DFT results

HSE run on Sn3O4 (Pbcn, no. 60) finished: calculated least direct gap = 2.48 eV, calculated band gap with spin-orbit coupling = 2.37 eV; vs observed: Sn3O4 (phase not stated): optical gap 2.73 eV (microwave-hydrothermal flower-like microspheres)
HSE run on TaIO5 (Pm, no. 6) finished: calculated least direct gap = 3.57 eV
HSE run on Mg4SbTe2I (I-42m, no. 121) finished: calculated least direct gap = 2.74 eV, calculated band gap with spin-orbit coupling = 2.44 eV
HSE run on La2SbS5 (Aea2, no. 41) finished: calculated least direct gap = 2.22 eV, calculated band gap with spin-orbit coupling = 2.16 eV
HSE run on CsTaTeO6 (Imma) finished: calculated least direct gap = 4.51 eV
HSE run on Sr2Ru2O7 (Cmc2_1, no. 36) finished: calculated least direct gap = 2.08 eV
HSE run on RbNaCu2O4 (Pnma, no. 62) finished: calculated least direct gap = 3.14 eV
HSE run on CsAsS2 (C2/m, no. 12) finished: calculated least direct gap = 1.86 eV
HSE run on Sr4Ti4Ge5O22 (P2_1/c, no. 14) finished: calculated least direct gap = 3.90 eV, calculated band gap with spin-orbit coupling = 3.90 eV, density = 4.72 g/cm³, energy above competing phases = 28 meV/atom
HSE run on AgSbSiO5 (Pnna) finished: calculated least direct gap = 3.61 eV, calculated band gap with spin-orbit coupling = 3.55 eV
HSE run on LiAl5Te8 (C2, no. 5) finished: calculated least direct gap = 1.88 eV, calculated band gap with spin-orbit coupling = 1.67 eV
HSE run on SrCaMn2O6 (Pmn2_1, no. 31) finished: calculated least direct gap = 2.33 eV, density = 5.27 g/cm³, energy above competing phases = 55 meV/atom
HSE run on InAlF6 (R-3) finished: calculated least direct gap = 7.86 eV
HSE run on Na3ScCl6 (P1, no. 1) finished: calculated least direct gap = 4.97 eV
HSEsol run on RhNbO4 (Pna2_1, no. 33) finished: calculated least direct gap = 2.85 eV, calculated band gap with spin-orbit coupling = 2.71 eV, density = 6.77 g/cm³, energy above competing phases = 33 meV/atom
HSE run on Sr4Al6O13 (I-43m, no. 217) finished: calculated least direct gap = 4.91 eV
HSE run on LaAl3C3 (R3m) finished: calculated least direct gap = 1.41 eV, calculated band gap with spin-orbit coupling = 1.03 eV
HSEsol run on CdTiO3 (P6_3/mmc, no. 194) finished: calculated least direct gap = 2.55 eV, density = 5.79 g/cm³, energy above competing phases = 196 meV/atom; vs observed: CdTiO3 (orthorhombic, Pnma): density 6.5 g/cm³ (298 K); CdTiO3 (Pnma): band gap 2.8 eV (powder, diffuse reflectance)
r2SCAN+rVV10 run on GeSiS3 (P2_1/c, no. 14) finished: calculated least direct gap = 2.33 eV
HSE run on YAl4N5 (R3m, no. 160) finished: calculated least direct gap = 3.94 eV, calculated band gap with spin-orbit coupling = 3.48 eV
HSE run on Si2Te3 (P-3, no. 147) finished: calculated least direct gap = 2.74 eV, calculated band gap with spin-orbit coupling = 2.63 eV, density = 3.56 g/cm³, energy above competing phases = -39 meV/atom; vs observed: Si2Te3 (hexagonal, P-31c): band gap 1.89 eV, density 4.5 g/cm³
HSEsol run on Li2BeGeS4 (Pmn2_1, no. 31) finished: calculated least direct gap = 3.15 eV, density = 2.59 g/cm³, energy above competing phases = 22 meV/atom
HSE run on Zn7In5N8 (P3m1, no. 156) finished: calculated least direct gap = 0.34 eV
HSE run on Mg4TeSe3 (P-3m1, no. 164) finished: calculated least direct gap = 2.06 eV, calculated band gap with spin-orbit coupling = 1.36 eV
HSE run on CsBOTe (R-3c) finished: calculated least direct gap = 3.62 eV, calculated band gap with spin-orbit coupling = 3.56 eV
r²SCAN run on La2TiIrO6 (P2_1/c, no. 14) finished: calculated least direct gap = 0.27 eV
HSE run on tetragonal BaMoO4 finished: calculated least direct gap = 5.59 eV; vs observed: optical gap 4.3 eV (scheelite, powder, solid-state synthesis at 900 C, crystallite size 154 nm, UV-Vis absorption)
HSE06+D3 run on Be5SeS4 (R3m, no. 160) finished: calculated least direct gap = 5.36 eV, calculated band gap with spin-orbit coupling = 3.58 eV, density = 2.93 g/cm³, energy above competing phases = 16 meV/atom
HSE run on LiBiO2(OH)2 (P2_1/c, no. 14) finished: calculated least direct gap = 2.30 eV
HSE run on CsCeZnSe2S (Cmcm, no. 63) finished: calculated least direct gap = 3.11 eV, calculated band gap with spin-orbit coupling = 3.08 eV
HSE run on BiP7 (P2_13, no. 198) finished: calculated least direct gap = 2.11 eV, calculated band gap with spin-orbit coupling = 1.82 eV
HSE run on Ag2Au3Sc5O10 (C2/m, no. 12) finished: calculated least direct gap = 3.34 eV, calculated band gap with spin-orbit coupling = 2.95 eV